{"formula": "BiPt", "sg": "P63/mmc, hexagonal", "case": "in the PtSb lattice", "xc": "PBEsol", "density of states N(E) averaged over approximately EF ± 0.2 eV [states/eV per atom]": 0.439, "Voigt–Reuss–Hill shear modulus [GPa]": 35.98, "Hill-averaged Young's modulus [GPa]": 101.5, "C11 [GPa]": 220.5, "C12 [GPa]": 186.7, "C13 [GPa]": 154.2}
{"formula": "NaLi2MoO4", "sg": "I-42m", "xc": "PBEsol", "mean atomic volume [A^3/atom]": 11.6}
{"formula": "CsRbK2Pt2Te4", "sg": "C2", "case": "+0.5% biaxial strain in the (010) plane", "xc": "HLE17", "computed band gap Eg [eV]": 1.19}
{"formula": "Nb3Si5C8", "sg": "P3m1, trigonal", "case": "6 GPa", "xc": "r²SCAN", "density of states N(E) averaged over approximately EF ± 0.4 eV [states/eV per atom]": 0.329}
{"formula": "In5CdLa", "sg": "P4/mmm, tetragonal", "xc": "r2SCAN+SOC", "remark": "doubtful", "density of states N(E) averaged over approximately EF ± 0.2 eV [states/eV per atom]": 0.345}
{"formula": "AgBa2SbO6", "sg": "I4/m, tetragonal", "xc": "SCAN0", "computed smallest valence-to-conduction band gap at the same k-point [eV]": 3.152}
{"formula": "SnAg2MgS4", "sg": "P-42m, tetragonal", "xc": "SevenNet-l3i5 (machine-learned potential)", "remark": "without LO-TO splitting", "highest-frequency Γ mode without LO–TO splitting [1/cm]": 313}
{"formula": "Mn2Co2Nb2O9", "sg": "P1", "xc": "PBE+U", "E_f [eV atom⁻¹]": -2.31}
{"formula": "PtNi3", "sg": "I4/mmm", "xc": "PET-OMat-S (machine-learned potential)", "mean atomic volume [A^3/atom]": 12.1}
{"formula": "Zn6W", "sg": "Fm-3m, cubic", "xc": "PBEsol", "bulk modulus B [GPa]": 117}
{"formula": "MnGaNO", "sg": "Pca21", "case": "on the lattice of ZnGaNO", "xc": "HSE06", "energy at which optical absorption first reaches 10 per micrometre [eV]": 4.870, "index of refraction at 589 nm": 2.220, "index of refraction at 193 nm": 2.576, "extinction coefficient κ (λ = 193 nm)": 0.598}
{"formula": "Rh2TiTa", "sg": "P4/mmm, tetragonal", "xc": "TM", "mean atomic volume [A^3/atom]": 15.4}
{"formula": "GeBi2Te4", "sg": "R-3m, rhombohedral", "case": "-1.2% uniaxial strain parallel to [11-20]", "xc": "r2SCAN+rVV10", "hole effective mass (harmonic mean over directions) [m₀]": 0.167, "energy difference ΔE with respect to the unstrained lattice [meV per atom]": 0.891, "uniaxial stress (+ tensile, − compressive) [GPa]": -0.723}
{"formula": "Sn2InSb3", "sg": "Cmcm, orthorhombic", "xc": "PBEsol", "E_f [eV atom⁻¹]": -0.03}
{"formula": "Ba2ReNiO6", "sg": "Fm-3m", "xc": "PBEsol+U", "mean atomic volume [A^3/atom]": 12.8}
{"formula": "RuMoNb6", "sg": "Fmmm, orthorhombic", "xc": "r²SCAN", "density of states N(E) averaged over approximately EF ± 0.4 eV [states/eV per atom]": 0.692}
{"formula": "Sr2PI", "sg": "R-3m", "case": "on the lattice of Sr2AsI", "xc": "mBJ", "computed band gap Eg [eV]": 2.51}
{"formula": "Cu6Hf2TiAs6", "sg": "P-31m", "xc": "PET-MAD-S 1.6 (machine-learned potential)", "mean atomic volume [A^3/atom]": 16.6}
{"formula": "SnIn4Sb2Se", "sg": "I-42m, tetragonal", "xc": "SCAN", "remark": "doubtful: it includes the strain energy of another functional's geometry", "E_f [eV atom⁻¹]": -0.23}
{"formula": "Y2In2B3N7", "sg": "Imm2, orthorhombic", "xc": "r²SCAN", "mean atomic volume [A^3/atom]": 11.3}
{"formula": "Nb4Ti", "sg": "C2/m, monoclinic", "case": "-1.6% uniaxial strain parallel to [100]", "xc": "PET-OMat-S (machine-learned potential)", "mean atomic volume [A^3/atom]": 18.0}
{"formula": "Pd2Rh7Ni", "sg": "C2, monoclinic", "case": "-0.8% (001) biaxial strain", "xc": "PET-OMat-S (machine-learned potential)", "mean atomic volume [A^3/atom]": 13.9}
{"formula": "Mg3Zn3Se2Te4", "sg": "Cm, monoclinic", "case": "in the Cd3Mg3Se2Te4 lattice", "xc": "PBEsol", "mean nearest-neighbour distance [Å]": 2.662, "mean Zn-site bond distance (CN = 4) [Å]": 2.665}
{"formula": "Ta5VCr2", "sg": "I4/mmm", "case": "+4.5% biaxial strain in the (110) plane, other dimensions held", "xc": "r²SCAN", "mean nearest-neighbour distance [Å]": 2.782, "smallest first-neighbour distance of tantalum [Å]": 2.742, "longest center-to-vertex distance in the Ta coordination polyhedron [Å]": 3.627}
{"formula": "Pt2PuSi2", "sg": "P4/nmm, tetragonal", "case": "+0.5% (001) biaxial strain", "xc": "r²SCAN", "remark": "not the ground state", "density of states N(E) averaged over approximately EF ± 0.2 eV [states/eV per atom]": 0.674, "spin polarisation in the vicinity of the Fermi level [%]": 35.63, "highest spin magnetic moment among all atomic sites [Bohr magnetons]": 4.968, "energy difference ΔE with respect to the unstrained lattice [meV per atom]": 0.466, "mean biaxial stress (tension positive) [GPa]": 0.879}
{"formula": "chalcopyrite GaCuS2", "case": "+1.5% uniaxial strain parallel to [100]", "xc": "r²SCAN", "hole effective mass (harmonic mean over directions) [m₀]": 0.465, "energy difference ΔE with respect to the unstrained lattice [meV per atom]": 0.796, "uniaxial stress (+ tensile, − compressive) [GPa]": 1.018, "experimental value": "unstrained GaCuS2 (chalcopyrite, I-42d): hole mass = 0.69 m_e"}
{"formula": "SiGe7", "sg": "P-4m2", "xc": "r²SCAN", "unit cell dimension a [Å]": 3.991, "unit-cell edge length c [Å]": 11.27, "ρ_calc [g cm⁻³]": 4.965, "mean nearest-neighbour distance [Å]": 2.437, "smallest first-neighbour distance of germanium [Å]": 2.416, "longest center-to-vertex distance in the Ge coordination polyhedron [Å]": 2.454}
{"formula": "ordered Ru3Al2Si0.5Ge0.5", "sg": "C2/m, monoclinic", "case": "-0.5% uniaxial strain parallel to [100]", "xc": "WC", "density of states N(E) averaged over approximately EF ± 0.4 eV [states/eV per atom]": 0.566}
{"formula": "CoFeVGe", "sg": "P4mm, tetragonal", "xc": "MACE-MPA-0 (machine-learned potential)", "mean atomic volume [A^3/atom]": 11.9}
{"formula": "FeB", "sg": "Pnma, orthorhombic", "case": "spin polarization neglected", "xc": "PBEsol", "unit cell dimension a [Å]": 5.125, "lattice parameter b [Å]": 3.086, "unit-cell edge length c [Å]": 3.860, "ρ_calc [g cm⁻³]": 7.251, "mean nearest-neighbour distance [Å]": 1.958, "experimental value": "FeB (Pnma): a = 5.501, b = 2.948, c = 4.06 Å (powder X-ray diffraction, on the paper's own axes); FeB (orthorhombic, Pnma): density = 6.73 g/cm³"}
{"formula": "AuPd6Fe2", "sg": "Fmmm, orthorhombic", "case": "spins antiparallel between neighbouring (100) planes", "xc": "r²SCAN", "remark": "doubtful: it includes the strain energy of another functional's geometry", "energy difference E − E(FM start) [meV per Fe atom]": 76.68}
{"formula": "Cs2SbF6", "sg": "Fm-3m, cubic", "xc": "r²SCAN", "Voigt–Reuss–Hill shear modulus [GPa]": 5.34, "Hill-averaged Young's modulus [GPa]": 14.33, "C11 [GPa]": 21.92, "C12 [GPa]": 11.72, "C44 [GPa]": 5.50, "Poisson's ratio from the Hill-averaged bulk and shear moduli": 0.342}